Simulation summary

trirutile-type MgBi<sub>2</sub>O<sub>6</sub>, +0.5% biaxial strain in the (001) plane by r2SCAN -> volume per atom 13 Å³/atom
NbC in Pm-3m by r2SCAN+rVV10 -> volume per atom 14 Å³/atom; vs measured: NbC (Fm-3m): volume 11.16 Å³/atom (diffraction)
monoclinic NO<sub>2</sub> in P2<sub>1</sub>/c by r2SCAN+D3(BJ) (remark: without LO-TO splitting) -> ω<sub>max</sub>(Γ) 1797 cm^-1; vs measured: NO2 (Im-3): highest zone-centre phonon 1724 cm⁻¹ (Raman)
Ge4S2Se5Te in P3m1 by BEEF-vdW -> electronic density of states near the Fermi level (within about 0.4 eV) 0.347 states/eV per atom
ScInZn<sub>2</sub>Rh<sub>2</sub>O<sub>8</sub> in C2/m by vdW-DF2 -> volume per atom 13 Å³/atom
Bi<sub>2</sub>S<sub>2</sub>Te in C2/m, +0.75% uniaxial strain along [100] by PBE0 -> calculated energy band gap 2.3 eV
InGaN2 in P-4m2, -1% biaxial strain in the (100) plane by PET-OMat-S (machine-learned potential) -> volume per atom 14 Å³/atom
LuAl<sub>2</sub>Si<sub>2</sub> in P-3m1 by rev-vdW-DF2 -> volume per atom 19 Å³/atom
C15 ZrNi<sub>2</sub> by r2SCAN+rVV10 -> volume per atom 14 Å³/atom; vs measured: volume 13.78 Å³/atom (diffraction)
CuAl2-type Ta<sub>2</sub>Ni in I4/mcm, +2% biaxial strain in the (100) plane, other dimensions held by HSE06 -> electronic density of states near the Fermi level (within about 0.2 eV) 0.711 states/eV per atom, energy difference ΔE with respect to the unstrained lattice 19.29 meV atom⁻¹, mean in-plane stress σ<sub>∥</sub> (positive = tensile) 9.576 GPa
inverse Heusler Fe2CoSi in F-43m, +1.5% biaxial strain in the (001) plane, other dimensions held by PBEsol+SOC -> electronic density of states near the Fermi level (within about 0.2 eV) 0.449 states/eV per atom, highest spin moment of any atom 2.626 μB, maximum absolute local orbital moment 0.049 μB
Mo<sub>6</sub>GaSb in Pm-3 by HSE06 (remark: doubtful: it includes the strain energy of another functional's geometry) -> formation energy -0.1 eV atom⁻¹